Benchmark for Cr4As3 (Cm)

### Volume
| source | value | notes |
|---|---|---|
| r2SCAN meta-GGA | 16.26 Å³/atom | calculated |
| experiment | 15.15 Å³/atom | diffraction |